IrZr4(110) [I4/m, #87] / r2SCAN meta-GGA / work function Φ: 3.61 eV
Cd3MnTe4 [I-42m, #121] / r²SCAN, with PBEsol+U's ε∞ / top of the phonon spectrum at Γ with the LO–TO correction applied: 193 cm⁻¹ / static birefringence Δn(0): 0
Cd3BeSe4 [P-43m] / r2SCAN meta-GGA (remark: without LO-TO splitting) / highest Γ-point phonon frequency: 414 cm⁻¹
perovskite O3SrV(211) / r2SCAN meta-GGA / work function Φ: 3.89 eV
AgMg2AlTe4 [I-42m] / G0W0 from r²SCAN, with spin-orbit coupling where it matters, at 300 K / n-type DOS effective mass md* at the G₀W₀ level: 0.16 mₑ
BFe2O4 [P2_1/c, #14] / r²SCAN+U / bulk elastic modulus: 155 GPa
La12Ni6Pb [Im-3], (411) surface, no spin / r2SCAN meta-GGA / surface energy per unit area: 0.91 J/m²
CuMnO6Sr3 [C2/c, #15] / r²SCAN+U / cell volume per atom: 13.2 Å3/atom
TiRhSi [Pnma] / r2SCAN meta-GGA / G: 99 GPa / E: 255 GPa
ZrGeO4 [I41/a] / Boltzmann equation in r²SCAN / off-diagonal share of the lattice thermal conductivity at 300 K from r2SCAN Boltzmann transport: 2.93 % / anisotropy factor κ_lat(max)/κ_lat(min) at T = 300 K from the BTE with the r2SCAN meta-GGA: 1.59 / lowest directional κL at 300 K (r2SCAN): 9.52 W m-1 K-1 / average phonon linewidth-to-frequency ratio at 300 K from the Boltzmann transport equation with r2SCAN: 1.10 % / lattice thermal conductivity (κxx + κyy + κzz)/3 at 300 K (r2SCAN, BTE): 13.27 W m-1 K-1
InSbTe4(001) [C2/m, #12] / r²SCAN+rVV10 / surface energy per unit area: 0.24 J/m²
La3As2Cl [Immm], (011) surface / r2SCAN meta-GGA / work function Φ: 2.59 eV
Au2Li6Zn [P-3m1, #164] / r2SCAN meta-GGA / magnetic moment per atom: 0.00 Bohr magnetons per atom
HgTe3Y4 [R-3m, #166] / r²SCAN+rVV10 / bulk elastic modulus: 65 GPa
Y2Zr2N3 [C2/m], (001) surface / r2SCAN meta-GGA / work function Φ: 3.60 eV
Pd4Th [Imma, #74] / r2SCAN meta-GGA / density: 12.25 g/cm³ / energy relative to competing phases: -10 meV atom⁻¹ / cohesive energy per atom: 5.28 eV per atom / density of states at the Fermi level: 0.23 per eV per atom
Cr3FeMn2O8 [R-3m, #166] / r²SCAN+U (remark: without LO-TO splitting) / highest Γ-point phonon frequency: 664 cm⁻¹
LuN2W(111) [Pnma, #62] / r²SCAN+rVV10 / work function Φ: 3.63 eV
AuSZr3(011) [Cmcm, #63] / r2SCAN meta-GGA / work function Φ: 3.42 eV
Ca5VO6 [C2/m] / r²SCAN, with HSE06's ε∞ / top of the phonon spectrum at Γ with the LO–TO correction applied: 584 cm⁻¹ / static birefringence Δn(0): 0.041
gallium(II) selenide [P-6m2, #187] / ensemble Monte Carlo (on r²SCAN's valleys corrected by HSE06) / electron vd (20 kV/cm): 0.354 10⁷ cm/s
ilmenite-type MgMnO3(0001) / r²SCAN+U / surface energy per unit area: 1.11 J/m²
wolframite-type scandium tantalate [P2/c, #13] / r2SCAN meta-GGA / electronic part of the relative permittivity at the r²SCAN level: 4.66
kotulskite (PdTe) [P63/mmc] / DFT (PBEsol) / cell volume per atom: 21.0 Å3/atom [observed: volume 21.17 Å³/atom (diffraction)]
B2 AlIr / G0W0 from r²SCAN / G0W0 quasiparticle lifetime of electrons 2 eV above the Fermi level: 6.2 fs / electron λ_inel (2 eV, G₀W₀): 6.7 nm / electron λ_inel (5 eV, G₀W₀): 3.9 nm / G0W0 quasiparticle lifetime of holes 2 eV below the Fermi level: 16.4 fs / hot-hole inelastic mean free path λh at 2 eV from one-shot GW: 12.1 nm
CuAlTeSe [Cc], temperature: 300 / DFT (PBEsol) / phonon thermal conductivity κph in the best heat-conducting direction at 300 K (Boltzmann transport, PBEsol functional): 7.88 W m-1 K-1 / average lattice thermal conductivity of the isotopically pure crystal at 300 K (BTE, PBEsol): 7.50 W m-1 K-1 / proportion of heat-carrying phonon scattering caused by 4-phonon interactions at 300 K (Peierls-Boltzmann equation, DFT-PBEsol): 16.0 % / MFP above which phonons contribute half of κL at 300 K from the Boltzmann transport equation with PBEsol: 145.4 nm / a-axis lattice thermal conductivity at 300 K (BTE, PBEsol): 7.43 W m-1 K-1 / κL along b at 300 K (BTE, PBEsol): 6.95 W m-1 K-1
Ba2SiTe4 [P2_1/m, #11] / r²SCAN+rVV10 / density: 5.20 g/cm³ / energy relative to competing phases: 3 meV atom⁻¹ / cohesive energy per atom: 4.04 eV per atom [observed: density 5.2 g/cm³ (monoclinic, calculated from lattice parameters, X-ray)]
Ba7Mo4O19 [C2/m, #12] / HSE06 hybrid DFT / cell volume per atom: 14.8 Å3/atom
NY2(0001) [P-3m1, #164] / r²SCAN+rVV10 / surface energy per unit area: 1.14 J/m²
strontium nickel tungstate [I4/m, #87], start: r²SCAN / spin-polarised G0W0 from r²SCAN (with r²SCAN+U's spin-orbit coupling added) / G0W0 quasiparticle band gap including spin-orbit coupling (r2SCAN starting point): 3.70 eV / conduction band edge spin splitting (r2SCAN+G0W0 with SOC): 0.00 eV / r2SCAN+G0W0+SOC separation between the conduction band edge and the lowest unoccupied d state: 0.00 eV
Hf5NSb3 [P6_3/mcm, #193] / r2SCAN meta-GGA / density: 12.36 g/cm³ / energy relative to competing phases: 79 meV atom⁻¹ / cohesive energy per atom: 5.72 eV per atom / density of states at the Fermi level: 0.58 per eV per atom
Hf5Sn2 [Cmcm] / r2SCAN meta-GGA / bulk elastic modulus: 112 GPa